Within GGA-PBEsol, Ta2O5 (tantala) (space group C2/m, No. 12) (-0.8% uniaxial deformation along [010]) is found to have a cell parameter a of 8.633 angstrom, a b-axis length of 6.671 angstrom, a c-axis lattice parameter of 5.890 angstrom, a ρ of 5.803 g/cm3, a mean nearest-neighbour (NN) spacing of 1.878 angstrom and a min. O–1NN distance of 1.859 angstrom. As measured, unstrained Ta2O5 (phase not stated) has a density of 8.311 g/cm³.
Within GGA-PBE, Fe2MnSi (space group Fm-3m, No. 225) (+2% uniaxial deformation along [111]) is found to have a density of states within about 0.2 eV of the Fermi energy of 1.005 states/eV per atom, a mean Fermi velocity ⟨vF⟩ of 1.311 10⁵ m/s, a degree of spin polarisation around EF of 98.29 % and a maximum local spin moment of 2.444 Bohr magnetons.
PbSrZrSnO6 (space group P4/mmm) was studied in GGA-PBE, where its hole conductivity effective mass (directional harmonic mean) equals 1.520 m₀.
Al4As6Ga3P (space group Cm, No. 8) ((100) biaxial strain, ε = +2%) was studied in GGA-PBE, where its largest As–ligand distance in the first coordination shell equals 2.522 angstrom and its relative change in the (100) interplanar spacing equals -0.941 %.
Ge2HfO6Zr (space group Amm2, No. 38) was studied in GGA-PBE, where its mean atomic volume equals 14.4 Å^3/atom.
BaHf2O6Sr (space group Fm-3m, No. 225) was studied in rSCAN (remark: doubtful: it includes the strain energy of another functional's geometry), where its enthalpy of formation equals -3.74 eV atom⁻¹.
Cd5ZnS5Se (space group P3m1) (at 0.5 GPa) was studied in Stillinger-Weber (force field), where its mean atomic volume equals 24.2 Å^3/atom.
Within GFN1-xTB (tight binding), Al2InP3 (space group P3m1, No. 156) is found to have an elastic tensor component C44 of 27.24 GPa, a Poisson's ratio (Hill) of 0.306, an estimated Vickers hardness (empirical correlation) of 4.677 GPa, a polycrystalline longitudinal elastic wave velocity vl of 5.941 km/s, a transverse sound velocity vt of the polycrystalline aggregate of 3.143 km/s and a Debye temperature from elastic constants of 367.3 K.
Within GGA-PBEsol, kalsilite (AlKO4Si) (space group P63, No. 173) ((0001) biaxial strain, ε = +2%) is found to have a mean atomic volume of 15.0 Å^3/atom. As measured, unstrained AlKO4Si (P63) has a volume of 14.35 Å³/atom (diffraction).
A 2D sheet of SnS2 (tin(IV) sulfide) was studied in GGA-PBE, where its electron affinity equals 5.26 eV.
GeSiSn2 (space group R3m, No. 160) was studied in PET-OMAD-S (machine-learned potential), where its elastic tensor component C44 equals 17.70 GPa, its Poisson's ratio (Hill) equals 0.332, its estimated Vickers hardness (empirical correlation) equals 2.859 GPa, its polycrystalline longitudinal elastic wave velocity vl equals 3.850 km/s, its transverse sound velocity vt of the polycrystalline aggregate equals 1.930 km/s and its Debye temperature from elastic constants equals 213.2 K.
Within revTPSS, CaO6PbSn2 (space group P4/mmm, No. 123) is found to have a calculated bandgap of 1.99 eV.
Within GGA-PBEsol, wurtzite MgO (space group P63mc) (+0.8% uniaxial strain along [11-20]) is found to have an average lateral strain of -0.407 %.
Co2Ni2Ag (space group R-3m) was studied in EAM (force field), where its elastic tensor component C44 equals 49.22 GPa, its Poisson's ratio (Hill) equals 0.334, its polycrystalline longitudinal elastic wave velocity vl equals 4.843 km/s, its transverse sound velocity vt of the polycrystalline aggregate equals 2.417 km/s and its Debye temperature from elastic constants equals 348.7 K.
Al3AsSb2 (space group P3m1, No. 156) was studied in GGA-PBE, where its cell parameter a equals 4.279 angstrom, its c-axis lattice parameter equals 21.16 angstrom, its ρ equals 3.954 g/cm3 and its mean nearest-neighbour (NN) spacing equals 2.590 angstrom.
GaPt8SbSc2 (space group R3m, No. 160) (using the Lu2Pt8GaSb cell parameters) was studied in GGA-PBE, where its density of states within about 0.4 eV of the Fermi energy equals 0.466 states/eV per atom.
NbW2ReSe8 (space group P3m1) was studied in LDA, where its density of states within about 0.4 eV of the Fermi energy equals 0.393 states/eV per atom, its degree of spin polarisation around EF equals 6.00 % and its maximum local spin moment equals 0.268 Bohr magnetons.
In2Ga3AlN6 (space group P3m1) was studied in GFN1-xTB (tight binding), where its mean atomic volume equals 14.2 Å^3/atom.
Within PET-MAD-S 1.6 (machine-learned potential), Cl2CsCu (space group Cmcm, No. 63) is found to have a mean atomic volume of 26.9 Å^3/atom.
Within MACE-MPA-0 (machine-learned potential), Ca3O5Zn2 (space group R-3m, No. 166) is found to have a mean atomic volume of 12.4 Å^3/atom.
Sb2CuSn (space group Fm-3m) was studied in MS2 (remark: doubtful: it includes the strain energy of another functional's geometry), where its enthalpy of formation equals 0.31 eV atom⁻¹.
CuSbS2 (space group Amm2) was studied in GGA-PBE, where its calculated bandgap equals 0.00 eV. As measured, CuSbS2 (Pnma) has a band gap of 1.5 eV (direct, p-type).
As4GaIn3 (space group R3m, No. 160) was studied in LDA, where its mean atomic volume equals 26.1 Å^3/atom.
AsGd2P5 (space group C2/m, No. 12) was studied in PBE+U, where its mean atomic volume equals 19.9 Å^3/atom.
Sb (antimony) (space group Pm-3m, No. 221) was studied in CHGNet 0.3.0 (machine-learned potential), where its mean atomic volume equals 30.2 Å^3/atom. When it is measured, the volume is 31.55 Å³/atom (diffraction).
Within GGA-PBE, Mo2W5 (space group Fmmm, No. 69) is found to have a cell parameter a of 3.178 angstrom, a b-axis length of 4.493 angstrom, a c-axis lattice parameter of 31.50 angstrom, a ρ of 16.40 g/cm3, a mean nearest-neighbour (NN) spacing of 2.751 angstrom and a min. Mo–1NN distance of 2.749 angstrom.
Within GGA-PBEsol, CdZnO2 (space group R3m) (+1.12% shear strain between [11-20] and [0001]) is found to have a mean nearest-neighbour (NN) spacing of 2.017 angstrom, a min. Zn–1NN distance of 1.937 angstrom and a largest Zn–ligand distance in the first coordination shell of 2.032 angstrom.
Hf3NbO8 (space group Pmm2, No. 25) was studied in r²SCAN (remark: doubtful), where its density of states within about 0.4 eV of the Fermi energy equals 0.310 states/eV per atom.
cubic perovskite cesium cadmium fluoride (space group Pm-3m, No. 221) was studied in GGA-PBEsol, where its cell parameter a equals 4.457 angstrom, its ρ equals 5.669 g/cm3 and its mean nearest-neighbour (NN) spacing equals 2.413 angstrom. Experiment gives it a = 4.467 Å (cubic perovskite, 300 K, synchrotron powder x-ray diffraction) and a density of 5.639 g/cm³ (perovskite (cubic), 298 K, X-ray).
Within GGA-PBEsol, O5SbTa (space group P2/m, No. 10) ((001) biaxial strain, ε = -1.2%) is found to have a cell parameter a of 6.182 angstrom, a b-axis length of 3.732 angstrom, a c-axis lattice parameter of 7.326 angstrom, a ρ of 7.529 g/cm3, a mean nearest-neighbour (NN) spacing of 1.940 angstrom and a min. Sb–1NN distance of 1.897 angstrom.
W3TaS4Se4 (space group P3m1) (+1.6% biaxial strain in the (0001) plane, other dimensions held) was studied in PBE+D3(BJ), where its mean nearest-neighbour (NN) spacing equals 2.487 angstrom, its min. S–1NN distance equals 2.431 angstrom and its largest S–ligand distance in the first coordination shell equals 2.453 angstrom.
Within GGA-PBE, CsCl-type GdZn (at 4 GPa) (remark: doubtful) is found to have a density of states within about 0.2 eV of the Fermi energy of 0.925 states/eV per atom and a mean Fermi velocity ⟨vF⟩ of 3.479 10⁵ m/s.